First-principles data

- SnMo3Se2Te6 (space group P3m1): BEEF-vdW theoretical E_gap 0.00 eV
- PtSnTi₂S₈ (space group P2/m, No. 10), under biaxial strain of -1% in the (001) plane: HSE06+D3(BJ) theoretical E_gap 0.66 eV
- TaNb6VC4 (space group P3m1): HSE06 theoretical E_gap 0.00 eV
- ordered TaPtSi₀.₅Ge₀.₅ (space group Pm, No. 6): HSE06 theoretical E_gap 0.00 eV
- ordered In₀.₅Al₀.₅Te (space group Cm, No. 8), +1.5% uniaxial deformation along [100]: LDA theoretical E_gap 0.54 eV
- 6R-TaSe2 (space group R3m), at 3 GPa: HSE06+D3(BJ) theoretical E_gap 0.00 eV; vs measured: TaSe2 (phase not stated) at ambient pressure: band gap 0 eV (a metal, no gap)
- VSSe (space group Cm, No. 8), ferromagnetic: MS0 theoretical E_gap 0.26 eV
- xenon (Xe) (space group P6₃/mmc, No. 194), 1.5 GPa: HSE06+D3 theoretical E_gap 7.50 eV; vs measured: Xe (Fm-3m) at ambient pressure: band gap 9.33 eV (limit of the j=3/2 exciton series)
- Rb2HgRuF6 (space group Fm-3m): HSE06 theoretical E_gap 0.92 eV
- Zn₂CdNi₂Se₅ (space group I-4m2, No. 119): HSE06 theoretical E_gap 0.00 eV
- PtPd₂Yb (space group P4/mmm, No. 123), (001)-plane biaxial strain: +1.6%, cell clamped out of plane: HSE06 theoretical E_gap 0.00 eV
- MgNaSb (space group P4/nmm, No. 129), +2% [110] uniaxial strain, lateral dimensions fixed: GGA-PBEsol theoretical E_gap 1.04 eV
- Rb2NbBr4I2 (space group I4/mmm): r²SCAN theoretical E_gap 0.00 eV
- magnesium hafnate (MgHfO₃) (space group R-3, No. 148): r2SCANh theoretical E_gap 6.57 eV
- CaPd3Ge (space group Imma), on the lattice of BaPd3Ge: vdW-DF-cx theoretical E_gap 0.00 eV
- VBiF₆ (space group R-3, No. 148), fixed BiCrF₆ cell: HSE06 theoretical E_gap 3.55 eV